Simulation summary

Task: estimate the PET-OMat-S (machine-learned potential) result for MnFeCo6 [No. 225].
Answer: aggregate compressional wave velocity VP 4.879 km/s, speed of sound (shear waves, polycrystal) 2.962 km/s and Debye characteristic temperature from elastic data 437.7 K

Task: estimate the MS2 result for Al2Cu [No. 164].
Answer: theoretical band gap 0.00 eV
In the lab, Al2Cu (Al2Cu type, I4/mcm) shows a band gap of 0 eV (a metal, no gap).

Q: What does mBJ give for cubic GeTe?
A: The theoretical minimum direct band gap is 0.146 eV.

Q: What does rev-vdW-DF2 give for Al2B2N3As [Pmm2]?
A: The D(E) averaged from about 0.2 eV below to about 0.2 eV above EF is 0.228 states/eV per atom.

Task: estimate the SevenNet-0 (machine-learned potential) result for L12 TiPt3 [Pm-3m].
Answer: E_f -0.87 eV/atom

Q: What does PBEsol give for TiMoN2 [No. 164] (at a pressure of 10 GPa)?
A: The volume per atom is 9.3 Å^3/atom.

Task: estimate the PET-OMat-S (machine-learned potential) result for W2NiPt [Pmm2].
Answer: E_f -0.09 eV/atom

Task: estimate the PBE result for tetragonal SrTiO3 [I4/mcm] (-2.4% biaxial strain in the (001) plane).
Answer: volume per atom 11.9 Å^3/atom
Experiment gives unstrained SrTiO3 (I4/mcm) a volume of 11.84 Å³/atom (diffraction).

Q: What does PET-OMAD-S (machine-learned potential) give for HfPtSi [No. 62] (+2% equibiaxial strain in (001))?
A: The energy difference ΔE with respect to the unstrained lattice is 12.29 meV atom⁻¹ and the average in-plane stress (σxx + σyy)/2 (tensile > 0) is 6.070 GPa.

Q: What does GW (G0W0 from PBE) give for zinc-blende CdS [No. 216]?
A: The theoretical minimum direct band gap is 1.885 eV.
As measured, it has a band gap of 2.42 eV (sphalerite, 298 K).

Task: estimate the PET-OMAD-S+D3(BJ) (machine-learned potential) result for BaCa2F6 [No. 164] (-1.6% equibiaxial strain in (0001)).
Answer: energy difference ΔE with respect to the unstrained lattice 2.650 meV atom⁻¹ and average in-plane stress (σxx + σyy)/2 (tensile > 0) -1.829 GPa

Q: What does LDA give for AgGaSn [I4mm] (+1% biaxial strain in the (001) plane) (remark: doubtful)?
A: The average Fermi velocity is 10.62 10⁵ m/s.

Task: estimate the PBE result for Ba2Si [No. 62].
Answer: E_f -0.31 eV/atom
In experiments on it, the formation enthalpy is -107 kJ/mol (powder, Knudsen effusion vapour pressures).

Task: estimate the PBEsol result for SrAl2ZrO6 [No. 123].
Answer: effective mass of electrons 0.59 m_0

Q: What does PBE+U give for NaMgNiF6 [No. 163]?
A: The lattice constant a is 5.243 Å and the unit-cell parameter c is 8.838 Å.

Q: What does PBEsol give for NiAl [P-6m2]?
A: The mass density is 5.840 g/cc, the mean NN distance is 2.460 Å, the lattice constant a is 2.729 Å, the unit-cell parameter c is 3.778 Å and the average distance from the Ni site to its 12 nearest neighbors is 2.594 Å.
When NiAl (Pm-3m) is measured, the density is 5.86 g/cm³.

Task: estimate the GFN1-xTB (tight binding) result for ε-Ti2N [P42/mnm] (+3% uniaxial strain along [100], other dimensions held) (remark: without LO-TO splitting).
Answer: maximum zone-center phonon frequency (no LO-TO splitting) 319 cm⁻¹

Q: What does PBE0@PBE give for monoclinic InSe [C2/m]?
A: The theoretical band gap is 1.63 eV.
Experimentally, InSe (γ, R3m) has a band gap of 1.25 eV (single crystal, 298 K, PL peak energy, exfoliated multilayer flake about 20 nm thick, photoluminescence).

Task: estimate the r2SCAN result for a 2D sheet of AlTe.
Answer: mean NN distance 2.615 Å, vertical distance between the top and bottom atoms 3.579 Å, lattice constant a 4.084 Å, unit-cell parameter b 10.20 Å and average distance from the Te site to its 3 nearest neighbors 2.692 Å

Q: What does r2SCAN give for TiSi2O6 [No. 5] (remark: doubtful: it includes the strain energy of another functional's geometry)?
A: The E_f is -3.09 eV/atom.

Q: What does PBEsol give for a 2D sheet of CuSnO2 (ε = +2% along the shortest lattice translation, zero transverse strain)?
A: The mean NN distance is 2.006 Å, the vertical distance between the top and bottom atoms is 1.488 Å, the minimum first-shell coordination distance d_min of O is 1.919 Å and the first-shell O bond distance (max.) is 1.951 Å.

Q: What does LAK give for ZrTi2Nb2N5 [No. 160] (remark: doubtful: it includes the strain energy of another functional's geometry)?
A: The E_f is -1.41 eV/atom.

Q: What does r²SCAN+rVV10 give for PtCuSn2 [No. 164] (remark: doubtful: it includes the strain energy of another functional's geometry)?
A: The E_f is -0.35 eV/atom.

Task: estimate the PBEsol result for antiperovskite Ti3InC [Pm-3m].
Answer: D(E) averaged from about 0.2 eV below to about 0.2 eV above EF 0.672 states/eV per atom

Q: What does EAM (force field) give for Ni2Pd [P-3m1]?
A: The GH is 53.40 GPa, the isotropic Young's modulus in the Voigt–Reuss–Hill (VRH) scheme is 142.6 GPa, the single-crystal elastic constant C11 is 233.2 GPa, the single-crystal elastic constant C12 is 108.4 GPa, the single-crystal elastic constant C13 is 92.15 GPa and the single-crystal elastic constant C33 is 248.6 GPa.

Task: estimate the PBEsol result for a 2D sheet of Al2SeS.
Answer: frequency of the lowest Γ-point optical mode (negative values denote imaginary frequencies) 123.4 cm⁻¹

Q: What does AM05 give for NaSnP [No. 186] (+3% equibiaxial strain in (10-10))?
A: The volume per atom is 26.7 Å^3/atom.

Q: What does PBE0@PBE give for W3MoSe7Te [No. 156]?
A: The theoretical minimum direct band gap is 2.317 eV.

Task: estimate the PBE result for PtPdGe2 [No. 31].
Answer: first-shell Pd bond distance (max.) 3.023 Å

Q: What does PBE+D4 give for Zintl phase NaTl (+3% (110) biaxial strain, out-of-plane dimension fixed)?
A: The D(E) averaged from about 0.2 eV below to about 0.2 eV above EF is 0.446 states/eV per atom, the average Fermi velocity is 6.548 10⁵ m/s, the energy difference ΔE with respect to the unstrained lattice is 6.841 meV atom⁻¹ and the average in-plane stress (σxx + σyy)/2 (tensile > 0) is 1.183 GPa.

Q: What does r2SCAN give for Pt5Co3Al8 [No. 47] (remark: doubtful: it includes the strain energy of another functional's geometry)?
A: The E_f is -0.86 eV/atom.

Q: What does rev-vdW-DF2 give for TiPtSe2Te2 [P-3m1] (at 2 GPa)?
A: The D(E) averaged from about 0.2 eV below to about 0.2 eV above EF is 0.593 states/eV per atom, the spin polarisation near the Fermi level is 38.99 % and the largest local magnetic moment (spin contribution) is 0.276 Bohr magnetons.